First-principles data

Q: What does DFT (PBE) give for tetragonal ordered Si₂.₅Ge₁.₅C (I4̄m2) (+2% (001) biaxial strain)?
A: The density of states N(E) averaged over approximately EF ± 0.2 eV is 0.092 states/eV per atom, the energy relative to the unstrained structure is 7.009 meV per atom and the avg. in-plane stress (+ = tension) is 3.493 GPa.

Q: What does RPBE give for Ca2AuGaO4 (P4/mmm)?
A: The density of states N(E) averaged over approximately EF ± 0.2 eV is 0.143 states/eV per atom.

Q: What does GFN1-xTB (tight binding) give for α-Si₃N₄ (under uniaxial strain of +1.5% in the [11̄00] direction, other dimensions fixed)?
A: The CBM effective mass is 0.83 m₀.
When Si3N4 (amorphous) is measured, the electron mass is 0.5 m_e (film, approximate value).

Q: What does PET-OMat-S (machine-learned potential) give for monoclinic MnFe₂Pd₃ (P2/m)?
A: The modulus of rigidity (Hill average) is 66.11 GPa, the E_VRH is 170.1 GPa, the polycrystalline Poisson's ratio ν (Hill average) is 0.287, the polycrystalline P-wave velocity is 4.833 km/s, the transverse acoustic velocity vT in polycrystalline form is 2.642 km/s and the Debye temperature ΘD from the average sound velocity is 362.2 K.

Task: estimate the TASK result for MnPS3 (C2/m) (+1% biaxial strain in the (001) plane).
Answer: magnetic moment 0.00 μB per atom

Task: estimate the AM05 result for monoclinic W₃GeSi₅ (Cm).
Answer: E_f -0.42 eV per atom

Task: estimate the SevenNet-l3i5 (machine-learned potential) result for tetragonal Ni₉Al₂Ge (P4/mmm) (+1.5% (100) biaxial strain).
Answer: energy relative to the unstrained structure 3.003 meV per atom and avg. in-plane stress (+ = tension) 2.745 GPa

Q: What does PET-OMat-S (machine-learned potential) give for alpha-ZrSi (Pnma) (-3% (001) biaxial strain)?
A: The volume is 16.9 Å³/atom.
Measurements on unstrained ZrSi (Pnma) find a volume of 17.41 Å³/atom (diffraction).

Task: estimate the r2SCAN meta-GGA result for CsCl-type CaTl (Pm-3m).
Answer: density of states N(E) averaged over approximately EF ± 0.2 eV 0.451 states/eV per atom and average electron speed at the Fermi level 10.01 10⁵ m/s

Task: estimate the DFT (PBEsol) result for InGa2AlAs4 (P-4m2) (-3.6% uniaxial strain along [100]).
Answer: length of lattice vector c 11.74 Å, crystallographic density Dx 5.119 g cm⁻³, mean NN distance 2.458 Å, shortest As nearest-neighbour distance 2.431 Å, largest As–ligand distance in the first coordination shell 2.596 Å and average strain perpendicular to the loading direction 0.887 %

Q: What does LAK give for monoclinic HfTaN (Pm) (Pm configuration, 42% heteroatomic pairs) (remark: doubtful: it includes the strain energy of another functional's geometry)?
A: The E_f is -1.13 eV per atom.

Q: What does AM05 give for tetragonal Fe₅Rh₄Cu (P4/m)?
A: The theoretical band gap is 0.00 eV.

Task: estimate the DFT (PBE) result for L12 Fe₃Ni (Pm3̄m) (remark: doubtful: it includes the strain energy of another functional's geometry).
Answer: E_f 0.09 eV per atom

Task: estimate the PBE+D3(BJ) result for monoclinic CaMgCl₄ (C2/m) (C2/m configuration, 50% heteroatomic pairs).
Answer: CBM effective mass 0.68 m₀

Q: What does PBE+U give for NaMnSn3O8 (Cm)?
A: The E_f is -2.03 eV per atom.

Q: What does DFT (PBEsol) give for orthorhombic Hf₂WTiO₈ (Cmm2) ([001] axis strained uniaxially by -1.2%)?
A: The density of states N(E) averaged over approximately EF ± 0.4 eV is 0.358 states/eV per atom, the spin polarisation in the vicinity of the Fermi level is 53.76 %, the largest local spin magnetic moment μ_spin is 1.031 μB, the energy relative to the unstrained structure is 1.799 meV per atom and the uniaxial stress σ (positive in tension) is -3.728 GPa.